According to DD-r2SCANH, Ca2SiO4 (space group P21/c) has a smallest vertical gap relative to the band gap Eg, both from DD-r2SCANH of 0.00 eV.
According to r²SCAN, Sr2TiGeO6 (space group Fm-3m) has a computed smallest direct band-gap energy Eg,dir of 3.17 eV.
At the r²SCAN level, Ba3(BO3)P (space group P6_3/mmc) shows an E_form of -2.50 eV atom⁻¹.
According to r2SCAN+rVV10, the (0001) face of W2SeS3 (space group P-3m1) has an ionization potential of 4.59 eV.
According to GGA-PBE, the (001) surface of CsRu2As2 (space group I4/mmm) has a vacuum work function of 1.22 eV.
At the r²SCAN level, Pr4Zn2P2O5 (space group Cmce) shows a volumetric mass density of 6.20 g/cm³.
According to RPBE, the (11-21) surface of LaPtIn (space group P-62m) has a RPBE-calculated adsorption energy E_ads for OH of -1.41 eV.
According to r²SCAN, the (110) face of CaLuAg2 (space group Fm-3m) has a vacuum work function of 3.15 eV.
According to r²SCAN, Ba3ClF5 (space group R3m) has a net magnetic moment μ of 0.00 μB/atom.
At the HSE level, Sr3Sn4Se7 (space group C2) shows a computed smallest direct band-gap energy Eg,dir of 1.24 eV.
At the B3LYP-D3(BJ) saddle energies with OrbMol vibrations in Eyring rates level, HF with trifluoroacetic acid, 210 °C, 10000 Pa (remark: the pressure is the additive's, beside 1,000 Pa of HF) shows a nitride etch rate via the additive pathway normalized to the total nitride etch rate of 0.99, a log10 of the nitride etch rate in nm/min of -0.92 and a log₁₀ of the selectivity S for nitride of 5.66.
At the r2SCAN+rVV10 level, CsInO2 (space group P63/mmc) shows a volumetric mass density of 6.95 g/cm³, an E_hull (compound itself excluded from the hull) of 19 meV atom⁻¹ and an atomization energy per atom of 4.01 eV atom⁻¹.
According to r2SCAN+rVV10, Zr3Hg2H4 (space group I4/mmm) has a net magnetic moment μ of 0.00 μB/atom.
At the r²SCAN level, ZrCuGe2 (space group P4/nmm) shows a volumetric mass density of 7.55 g/cm³, an E_hull (compound itself excluded from the hull) of -15 meV atom⁻¹, an atomization energy per atom of 4.84 eV atom⁻¹ and a N(EF) of 0.40 per eV per atom.
According to B3LYP-D3(BJ), B(SMe)3 at 250 °C has a ΔE of reaction on oxide of -0.53 eV.
According to r²SCAN, monoclinic gallium oxide has an average volume per atom of 10.5 Å3/atom. In the lab, it shows a volume of 10.44 Å³/atom (273 K, diffraction).
At the r²SCAN level, rock-salt lanthanum nitride shows a net magnetic moment μ of 0.00 μB/atom.
According to golden-rule ionisation rates on PBE orbitals with energies matched to HSE06, Al3GaAs4 with a thickness of 1 µm and a doping concentration of 1 × 10¹⁵ cm⁻³ has an electron ionisation threshold energy of 3.50 eV.
According to r2SCAN+rVV10, Hf2Cd (space group I4/mmm) has an average volume per atom of 21.3 Å3/atom.
At the HSE level, lanthanum oxyselenide (space group I4/mmm) shows a computed Eg of 3.45 eV.
According to r²SCAN, BiICl2 (space group P-1) has a hole effective mass in the heaviest direction of 3.92 m0, an energy separation between the highest and second-highest valence bands at the VBM k-point of 0.27 eV, a minimum CB to CB+1 separation ΔE_min around the CBM of 0.27 eV and a minimum energy spacing between the highest and second-highest valence bands near the band edge of 0.10 eV.
At the r²SCAN level, NiAuSn2 (space group P-3m1) shows a net magnetic moment μ of 0.00 μB/atom.
According to PBE, Pd/Pt/Au(111), 150 °C has a lowest swap energy with the first subsurface layer of -0.07 eV, an E_ads(CO) of -2.11 eV, a νM–CO (atop) of 482 1/cm and a stretching frequency ν(C–O) for top-site CO of 2054 1/cm.
According to PET-OMat corrected by r2SCAN, by classical dynamics, neodymium tantalate (space group C2/c) has an Arrhenius activation energy of oxygen diffusivity with 2% of oxygen sites unoccupied from MD simulations using a DFT-corrected machine-learning potential of 0.56 eV, a log10 O self-diffusivity (or upper limit) in MD simulations with a DFT-corrected force field at T = 1200 K and 2% O-site vacancy concentration of -7.06 cm²/s and a logarithm of the oxygen ion conductivity (or its upper limit) at 1200 K with 2% vacancies on the oxygen sublattice of -1.68 log₁₀ of S/cm.
According to GGA-PBE, HgInAsSe (space group R3m) has a volumetric mass density of 6.47 g/cm³, an E_hull (compound itself excluded from the hull) of 14 meV atom⁻¹, an atomization energy per atom of 2.27 eV atom⁻¹ and a N(EF) of 0.01 per eV per atom.
According to HSE06+D3, ilmenite-type TiSnO3 (space group R-3) has a computed smallest direct band-gap energy Eg,dir of 2.20 eV, a volumetric mass density of 4.88 g/cm³ and an E_hull (compound itself excluded from the hull) of 44 meV atom⁻¹.
At the LDA level, scheelite-type HfSiO4 (space group I41/a) shows a computed Eg of 4.90 eV. Experiment gives HfSiO4 (amorphous) a band gap of 6.0 eV.
According to PET-OMat, on slabs that it relaxed and DFT didn't, β-LiPb (space group Pm-3m) (face: (1 0 0)) has a mean surface energy γ of the equilibrium morphology, with slab geometries optimised by an ML potential alone of 0.41 J/m², an area fraction of the dominant facet family in the Wulff shape (slabs relaxed by MLIP only) of 78 %, an equilibrium crystal shape (ECS) flatness with MLFF-only slab relaxation of 1, a Wulff shape elongation (slabs relaxed with an MLIP only) of 1, a sphericity of the equilibrium crystal shape (MLIP-only slab relaxation) of 0.94 and a percentage of {100} faces in the equilibrium morphology by area, from slabs optimized solely with a machine-learning force field of 7 %.
At the HSE level, InPS4 (space group C2/m) shows a computed smallest direct band-gap energy Eg,dir of 2.54 eV. Experiment gives InPS4 (I-4) a band gap of 3.44 eV.
At the r²SCAN level, LaThPbSb (space group Pmm2) shows an average volume per atom of 34.5 Å3/atom.
According to HSE, yavapaiite-type BaSn(PO4)2 has a computed smallest direct band-gap energy Eg,dir of 6.10 eV. In experiments on it, the optical gap is 3.65 eV (UV absorption edge, UV-Vis absorption).
At the GGA-PBE level, the (0001) face of CsPa3As4 (space group R-3m) (alternate slab termination) shows a surface energy σ of 0.61 J/m².